Computed values

Mn4Fe in I4/m, no. 87; MEAM (force field) (remark: doubtful: it relaxed to a cell whose proportions differ from the given one's by over 8%); volume per atom: 12.3 Å³ per atom
IrAu3 in Pm-3m, no. 221; HSE06; volume per atom: 16.5 Å³ per atom
Ru3ZnSi2 in P4/mmm, no. 123, at 12 GPa; r²SCAN; volume per atom: 12.2 Å³ per atom
C14H10N4O4 in P-1, no. 2, -2.4% [100] uniaxial strain; rVV10; volume per atom: 10.1 Å³ per atom [expt.: unstrained C14H10N4O4 (P-1): volume 10.53 Å³/atom (298 K, diffraction)]
Ti3Ru2Ir in I4/mmm, +2.4% biaxial strain in the (001) plane; r²SCAN; volume per atom: 15.0 Å³ per atom
Mo2AsN in Pmm2, no. 25; OFR2; volume per atom: 13.1 Å³ per atom
Ga3Al2P4As in R3m; PET-OMat-S+D3(BJ) (machine-learned potential); volume per atom: 20.7 Å³ per atom
TiPt4Cu in F-43m, no. 216; r²SCAN-L; volume per atom: 16.6 Å³ per atom
V3NbW2Ag2 in Pmm2, at 3 GPa; HSE06; volume per atom: 15.3 Å³ per atom
indium antimonide (InSb), under biaxial strain of +0.8% in the (110) plane; HSE06; volume per atom: 35.4 Å³ per atom [expt.: unstrained InSb (F-43m): volume 34.12 Å³/atom (diffraction)]
Sn3Si in Imm2, no. 44; PET-MAD-S 1.6 (machine-learned potential); volume per atom: 31.2 Å³ per atom
Ni3AuCu2 in P6/mmm, no. 191; PET-OMat-S (machine-learned potential); volume per atom: 14.3 Å³ per atom
MoPd7Pt in Imm2, no. 44; PET-OMat-S (machine-learned potential); volume per atom: 15.2 Å³ per atom
NbW6Al in P4/mmm, no. 123, under biaxial strain of +2.4% in the (001) plane; PBEsol; volume per atom: 16.1 Å³ per atom
ScCd2TaO6 in P4/mmm, no. 123; PBEsol; volume per atom: 12.7 Å³ per atom
SnPb6Si in Amm2, no. 38; r²SCAN; volume per atom: 29.9 Å³ per atom
BaSr2PdO5 in Immm, no. 71; PBEsol; volume per atom: 15.0 Å³ per atom
CdPb2ZnO4 in Imm2, at 5 GPa; SevenNet-l3i5 (machine-learned potential); volume per atom: 16.5 Å³ per atom
Cd3SSe2 in P3m1, +1.2% uniaxial strain along [0001]; SevenNet-l3i5+D3(BJ) (machine-learned potential); volume per atom: 27.7 Å³ per atom
HfSn4S4Se6 in P3m1, no. 156, under biaxial strain of +2% in the (0001) plane; SevenNet-0+D3(BJ) (machine-learned potential); volume per atom: 24.0 Å³ per atom
Pd4Ni in R-3m, spins alternating (11-20) planes; PBEsol; volume per atom: 13.8 Å³ per atom
L12 Fe3Pt in Pm-3m, no. 221; MACE-MPA-0 (machine-learned potential); volume per atom: 13.1 Å³ per atom [expt.: volume 14.49 Å³/atom (diffraction)]
CuCrTe2 in R-3m, no. 166; PBEsol; volume per atom: 26.1 Å³ per atom
Ti6O in P-31c, -1% biaxial strain in the (0001) plane; SevenNet-0 (machine-learned potential); volume per atom: 15.1 Å³ per atom [expt.: unstrained Ti6O (P-31c): volume 15.49 Å³/atom (diffraction)]
VFeCoGa in F-43m, no. 216, +0.8% [001] uniaxial strain; r²SCAN (remark: doubtful); volume per atom: 11.6 Å³ per atom
Sc2C in P-3m1; LDA; volume per atom: 17.0 Å³ per atom
KCuSe in P4/nmm; MACE-MPA-0 (machine-learned potential); volume per atom: 23.6 Å³ per atom [expt.: KCuSe (P63/mmc): volume 24.06 Å³/atom (diffraction)]
In2GaSbN4 in Amm2, no. 38; PBEsol; volume per atom: 14.6 Å³ per atom
GdSc2ZnN in P4/mmm, no. 123, at 10 GPa; MACE-MPA-0 (machine-learned potential); volume per atom: 17.2 Å³ per atom
InAl6P7 in R3m, no. 160, +2% [11-20] uniaxial strain; SevenNet-l3i5 (machine-learned potential); volume per atom: 21.7 Å³ per atom
HfCuIr2Co2Al2 in P-4m2, no. 115, under biaxial strain of -1.5% in the (001) plane; PBEsol; volume per atom: 13.1 Å³ per atom
Cs4RbAuO2Se in P4/mmm, no. 123; PBEsol; volume per atom: 35.0 Å³ per atom